DFT results

With DFT (r2SCAN), we obtain for Ti substituting for Sc (site 1 of 2) in ordered Sc0.5Al0.5N (space group P-3m1) (1 out of 12) a substitution energy E_sub of 0.22 eV.
Calculations on a two-dimensional structure of tungsten disulphide (WS2) (space group P63/mmc) (3-layer) with HSE06@PBE yield a computed bandgap energy of 1.63 eV. Experimentally, WS2 (monolayer 1H, P63/mmc) has an optical gap of 2.1 eV (monolayer, 78 K, photoluminescence).
Calculations on P substituting for O in ORbTl (space group P4/nmm) (1 out of 8) with rSCAN (remark: doubtful) yield a total magnetic moment per cell of 1 μB.
Calculations on Se substituting for Bi in zinc-blende GaBi (space group F-43m) (6.25% Se) with WC yield a density of states within about 0.4 eV of the Fermi energy of 0.132 states/eV per atom.